Within DFT-r2SCAN, a thin (010)-oriented layer of CoFe₃ (film thickness ~8 Å, {110}-oriented with respect to the parent cubic axes, Cu in place of the outermost Co) is found to have an electron work function of 4.75 eV.

Within PBE+D3, a two-dimensional (2D) nanosheet of Sb₄Se₃Te₃ [Pm] (1-layer) (remark: doubtful) is found to have an ionization potential of 5.43 eV.

Within DFT-PBE, GaSb [P4/mmm] is found to have an electronic density of states near the Fermi level (within about 0.2 eV) of 0.414 states/eV per atom.

Within r2SCAN+SOC, GeSi₅W₃ [Fmm2] is found to have an electronic density of states near the Fermi level (within about 0.4 eV) of 0.116 states/eV per atom.

Within PBE+D4, the (101) facet of C16 Al₂Cu (3.8 Å thick layer) is found to have an electronic density of states near the Fermi level (within about 0.2 eV) of 0.517 states/eV per atom.

A Zn_Ga center in GaInSe₂ [P3̄m1] (-1.2% (0001) epitaxial strain, dopant fraction 1/8) was studied in B3LYP (remark: doubtful), where its calculated largest spacing between adjacent energy levels near the Fermi level equals 1.003 eV, its M_tot per cell equals 0.500 μ_B and its maximum local spin moment equals 0.071 μ_B.

Within DFT-PBEsol, a thin (101̄0)-oriented layer of AuGaZn (thickness ≈ 12 Å, indices referred to the ordered cell, Cu substituted for the outermost Au) is found to have an electronic density of states near the Fermi level (within about 0.2 eV) of 0.379 states/eV per atom.

Within DFT-PBEsol, a neutral Mo-on-P antisite in MoP [P3m1] (under +2.4% of biaxial strain in the (0001) plane, 36-atom cell, P-rich) is found to have an E_form of 6.04 eV.

The (110) surface of Mg4ZnO5 [I4/mmm] (8.5 Å film) was studied in DFT-PBEsol, where its calculated band gap equals 2.56 eV.

Within r2SCAN+SOC, a neutral F interstitial in ThAgPO [P4/nmm] (32-atom cell, from the pure elements) (remark: doubtful: it includes the strain energy of another functional's geometry) is found to have an E_form of -1.51 eV.

AsGaInSb [Pm] was studied in PET-MAD-S 1.6 (machine-learned potential), where its formation energy from the elements equals -0.27 eV per atom.

Within PBEsol+D3(BJ), a neutral Cu_Ga center in Cu₂Ga₂S₃Se [C2] (32 atoms per supercell, pure elements as reference) (remark: doubtful: it includes the strain energy of another functional's geometry) is found to have an E_form of 1.81 eV.

A neutral Asᵢ center in AsCuSiZr [P4/nmm] (32 atoms/cell) was studied in rev-vdW-DF2, where its electronic density of states near the Fermi level (within about 0.4 eV) equals 0.321 states/eV per atom.

Within DFT-r2SCAN, a neutral v_Mg center in hexagonal close-packed Mg (36 atoms/cell) is found to have an average nearest-neighbor outward relaxation at the defect site of -0.017 Å and a maximum host-atom displacement Δr_max of 0.022 Å.

Within DFT-PBE, the (100) facet of In₃P₂Sb [Imm2] (8.6 Å thick layer) is found to have a calculated smallest direct gap of 1.186 eV.

In4Se3S [Pm] was studied in r2SCAN+rVV10, where its harmonic mean of the directional hole effective masses equals 0.243 m_e.

Bi₂Li₉Sb [Immm] was studied in DFT-PBE, where its formation energy from the elements equals -0.56 eV per atom.

A thin (001)-oriented layer of Ba₂IrO₄ (~13 Å thick, indexed on the ordered crystal's axes) was studied in DFT (LDA), where its length of lattice vector a equals 3.962 Å, its mean NN distance equals 2.189 Å and its thickness excluding van der Waals radii equals 10.58 Å.

GeNi₂Si [P2₁/m] was studied in MACE-MPA-0 (machine-learned potential), where its V/N equals 12.9 Å³/atom.

Within DFT-PBE, the (001) facet of In₂PtSr [Cmcm] (16.0 Å thick layer) is found to have an electron work function of 3.85 eV.

The (100) facet of PdPtSi₂ [Pmn2₁] (7.1 Å thick layer) was studied in PET-MAD-S 1.6 (machine-learned potential), where its specific surface energy equals 1.54 J/m².

Within DFT-PBEsol, NaCl-type BiY is found to have a formation energy from the elements of -0.97 eV per atom. As measured, it has a formation enthalpy of -44 kcal/mol (NaCl type).

Within DFT-PBEsol, the (110) facet of HfN₂Zr [P4/mmm] (6.8 Å thick layer) is found to have an electronic density of states near the Fermi level (within about 0.2 eV) of 0.352 states/eV per atom.

A W_Nb center in NbO₄Y [P2/c] (substituted fraction x = 1/4) was studied in DFT-PBEsol, where its M_tot per cell equals 0.999 μ_B and its maximum local spin moment equals 0.625 μ_B.

A neutral Sb vacancy in a sheet of BSb (32-atom cell, B-rich) was studied in DFT-r2SCAN (remark: doubtful: it includes the strain energy of another functional's geometry), where its E_form equals 2.49 eV.

Within DFT-PBEsol, a P_B center in BNi₂ [I4/mcm] (substituted fraction x = 1/8) is found to have an electronic density of states near the Fermi level (within about 0.4 eV) of 0.632 states/eV per atom.

rock-salt FNa was studied in DFT-PBEsol, where its calculated band gap equals 6.12 eV. When it is measured, the optical gap is 10.6 eV (lowest absorption peak).

Within DFT-PBE, O₄ScTa [C2/m] is found to have a formation energy from the elements of -3.20 eV per atom.

The (010) facet of CdSe₂Zn [Pmc2₁] (21.6 Å thick layer) was studied in DFT-PBEsol, where its CBM depth below vacuum equals 4.48 eV.

Sn substituting for In (next to 1 In and 3 S) in In3GaSe2S2 [P3m1] (1 in 12) was studied in PBE+D3(BJ), where its length of lattice vector a equals 3.907 Å, its c-axis lattice parameter equals 16.20 Å, its average of the 4 shortest interatomic distances from the doping site equals 2.676 Å and its volume change per atom equals 0.949 %.

The (111) facet of fluorite-type CoSi₂ [Fm3̄m] (12.3 Å thick layer) was studied in DFT-PBEsol, where its electronic density of states near the Fermi level (within about 0.2 eV) equals 0.519 states/eV per atom.

Within DFT-PBEsol, a B_Si center in gamma-Ni₂O₄Si (substituted fraction x = 1/4) (remark: doubtful: the moment doesn't fit the electron count, so bands are partly filled on this k-mesh) is found to have a M_tot per cell of 16.37 μ_B and a maximum local spin moment of 1.558 μ_B.